DFT results

Q: What does GGA-PBE give for Sc5AlN6 (C2/m, #12) (under biaxial strain of +2% in the (001) plane)?
A: The average volume per atom is 11.4 Å3/atom.

Q: What does GGA-PBE give for GaAlN2 (P4/mmm) (-3% uniaxial strain along [001], other dimensions held)?
A: The theoretical minimum vertical band gap is 2.082 eV.

Task: estimate the DFT-LDA result for zinc-blende SiGe (F-43m) (+0.5% biaxial strain in the (001) plane).
Answer: E_strained − E_unstrained 0.513 meV per atom and mean biaxial stress (tension positive) 0.777 GPa

Q: What does r²SCAN give for ordered Si0.125Ge0.875 (Cm, #8) (under biaxial strain of +1% in the (010) plane) (remark: doubtful: the gap is so narrow that the bands may be crossed or inverted)?
A: The theoretical bandgap is 0.13 eV.

Task: estimate the MACE-MPA-0 (machine-learned potential) result for a 2D slab of zirconium(IV) selenide (-2.4% uniaxial strain along the shortest lattice vector).
Answer: E_strained − E_unstrained 4.839 meV per atom and uniaxial stress (tension positive) -1.557 N/m

Q: What does GGA-PBE give for PTaSi2 (R3m, #160) (pressurized to 8 GPa)?
A: The unit cell dimension a is 3.081 Å, the lattice constant c is 21.68 Å, the density is 7.494 g/cm³, the average nearest-neighbor distance is 2.462 Å and the average distance from the P site to its 6 nearest neighbors is 2.436 Å.

Task: estimate the BLYP result for FePtPdNi (Pmmm, #47).
Answer: density of electronic states g(E) within roughly 0.2 eV on either side of the Fermi level 0.956 states/eV per atom, mean Fermi velocity ⟨vF⟩ 3.012 10⁵ m/s, spin polarisation near the Fermi level -58.41 % and max. atomic spin moment ms 3.109 Bohr magnetons

Task: estimate the PBE+D3(BJ) result for Sn2CO2 (I-4m2, #119).
Answer: density 6.419 g/cm³, average nearest-neighbor distance 2.049 Å, unit cell dimension a 3.508 Å, lattice constant c 11.83 Å and average distance from the Sn site to its 4 nearest neighbors 2.090 Å

Q: What does GFN1-xTB (tight binding) give for corundum-type gallia (uniaxial strain ε = -0.75% along [1-100])?
A: The E_strained − E_unstrained is 0.244 meV per atom and the tension-positive uniaxial stress is -1.046 GPa.

Q: What does GGA-PBEsol give for FeCo2Ni (C2/m)?
A: The magnetic moment per atom is 1.64 μB/atom.

Q: What does GGA-PBEsol give for Cu3Cd (Pmmm, #47)?
A: The density of electronic states g(E) within roughly 0.2 eV on either side of the Fermi level is 0.299 states/eV per atom and the mean Fermi velocity ⟨vF⟩ is 10.60 10⁵ m/s.

Task: estimate the PET-OMat-S (machine-learned potential) result for OsBC (P63mc) (remark: without LO-TO splitting).
Answer: highest Γ-point phonon frequency 842 cm^-1

Task: estimate the DFT-LDA result for TaSi5C5Sn (P3).
Answer: density of electronic states g(E) within roughly 0.4 eV on either side of the Fermi level 0.235 states/eV per atom

Task: estimate the GGA-PBEsol result for Fe2Pt3Ni3 (P4mm) (+1% uniaxial strain along [001]) (remark: doubtful).
Answer: mean strain normal to the load axis -0.385 %

Q: What does r²SCAN give for CoAgSnSb (Pmn21, #31) (remark: doubtful: it includes the strain energy of another functional's geometry)?
A: The heat of formation is 0.21 eV atom⁻¹.

Q: What does Stillinger-Weber (force field) give for Zn3SSeTe (Cm) (-2.4% uniaxial strain along [010])?
A: The E_strained − E_unstrained is 4.721 meV per atom and the tension-positive uniaxial stress is -2.685 GPa.

Q: What does GGA-PBE give for hexagonal LuFeO3 (P63cm, #185)?
A: The unit cell dimension a is 6.048 Å, the lattice constant c is 11.39 Å, the density is 7.695 g/cm³, the average nearest-neighbor distance is 1.989 Å, the shortest Lu–neighbor distance in the first coordination shell is 2.228 Å and the first-shell Lu bond distance (max.) is 2.356 Å.
Experiment gives it a = 5.965, c = 11.702 Å. Experiment gives LuFeO3 (Pnma) a density of 8.46 g/cm³ (single crystal, X-ray density, X-ray diffraction).

Q: What does MACE-MPA-0+D3(BJ) (machine-learned potential) give for LuGa2AlS6 (R3, #146) (under biaxial strain of +1.5% in the (0001) plane)?
A: The E_strained − E_unstrained is 4.538 meV per atom and the mean biaxial stress (tension positive) is 2.489 GPa.

Q: What does PET-OMat-S+D3(BJ) (machine-learned potential) give for a 2D slab of hafnium disulphide (remark: without LO-TO splitting)?
A: The highest Γ-point phonon frequency is 320 cm^-1.

Q: What does GGA-PBEsol give for chalcopyrite zinc silicon diphosphide (I-42d, #122) (remark: doubtful)?
A: The mean high-frequency relative permittivity is 10.79 and the long-wavelength refractive index n∞ averaged over polarisation directions is 3.285.
Experimentally, ZnSiP2 (I-42d) has an electronic permittivity of 9.4 (in the basal plane) and a refractive index of 3.06 (at 900 nm, in the basal plane, 300 K).

Task: estimate the GGA-PBE result for MgY2Te4 (P-6m2, #187).
Answer: theoretical bandgap 1.09 eV

Task: estimate the GFN1-xTB (tight binding) result for ordered Ga0.8Al0.2As (I-4, #82) (-2.4% (001) biaxial strain, out-of-plane dimension fixed).
Answer: E_strained − E_unstrained 11.57 meV per atom and mean biaxial stress (tension positive) -3.523 GPa

Task: estimate the PBE+D3(BJ) result for 3R-molybdenum(IV) sulfide (+1% (0001) biaxial strain, out-of-plane dimension fixed).
Answer: lowest ω_opt(Γ) (< 0 if imaginary) 283.1 cm^-1, mean high-frequency relative permittivity 13.14 and long-wavelength refractive index n∞ averaged over polarisation directions 3.625
Experimentally, unstrained MoS2 (2H, P63/mmc) has an electronic permittivity of 6.25 (single crystal, along c, 298 K, infrared reflectance). Experimentally, unstrained MoS2 (3-layer polytype, R3m) has a refractive index of 4.12 (at 1520 nm, in the basal plane, s-SNOM imaging of waveguide modes).

Task: estimate the HSE06@PBE result for a 2D slab of Ge4NH4I (remark: doubtful).
Answer: EA 3.09 eV